Simulation summary

When TaSi₄C₃Ge₂ (space group P3m1) is calculated with GFN1-xTB (tight binding), the V/N is 14.6 Å³ per atom.
When SnGeSi (space group Imm2) is calculated with PET-OMAD-S (machine-learned potential), the V/N is 25.3 Å³ per atom.
We ran DFT-PBE on Ti₂LaKO₆ (space group Amm2) and found that its V/N is 12.3 Å³ per atom.
We ran Stillinger-Weber (force field) on wurtzite HgTe (space group P63mc) and found that its V/N is 33.7 Å³ per atom. In experiments on HgTe (F-43m), the volume is 33.85 Å³/atom (diffraction).
We ran DFT-PBEsol on ordered Ta₀.₅Nb₀.₅Co₃ (space group P-6m2) ((0001)-plane biaxial strain: -2.4%) and found that its V/N is 11.2 Å³ per atom.
When ZnHgSSe (space group R3m) is calculated with PET-OMAD-S+D3(BJ) (machine-learned potential), the V/N is 23.0 Å³ per atom.
We ran PET-OMat-S (machine-learned potential) on Nb₄TiCN₄ (space group C2/m) (+2% strain applied along the [100] axis) and found that its V/N is 10.9 Å³ per atom.
When Zr2NCl (space group P-6m2) (+1.2% biaxial strain in the (0001) plane) is calculated with DFT-PBE, the V/N is 15.5 Å³ per atom.
When Na2TiO3 (space group C2/c) (+1% uniaxial strain along [001]) is calculated with DFT-PBEsol, the V/N is 11.0 Å³ per atom.
We ran CHGNet 0.3.0 (machine-learned potential) on cadmium tin arsenide (space group P3m1) (at 2 gigapascals) and found that its V/N is 28.5 Å³ per atom.
When MoSSe (space group P-6m2) (-0.5% strain applied along the [11-20] axis) is calculated with DFT (LDA), the V/N is 18.2 Å³ per atom.
We ran PET-OMat-S (machine-learned potential) on silica (space group C222₁) and found that its V/N is 15.6 Å³ per atom. Measurements on it find a volume of 15.08 Å³/atom (diffraction).
We ran MACE-MPA-0 (machine-learned potential) on ordered Si₀.₅Ge₀.₅ (space group Pm) and found that its V/N is 21.7 Å³ per atom.
When CrTiZrC (space group P-6m2) is calculated with PET-OMat-S (machine-learned potential), the V/N is 14.5 Å³ per atom.
When NbTaO₅ (space group Pm) (at 6 gigapascals) is calculated with DFT-PBE, the V/N is 13.7 Å³ per atom.
When AlGa₅N₆ (space group Cm) ((001)-plane biaxial strain: +0.8%) is calculated with PET-OMAD-S (machine-learned potential), the V/N is 11.3 Å³ per atom.